Computed values

At the r2SCAN+U+rVV10 level, tenorite (CuO) shows a shear modulus of 36 GPa and a Young modulus of 98 GPa. Experimentally, it has a shear modulus of 47 GPa (polycrystal, measured elastic data extrapolated to full density) and a Young's modulus of 125 GPa (polycrystal, measured elastic data extrapolated to full density).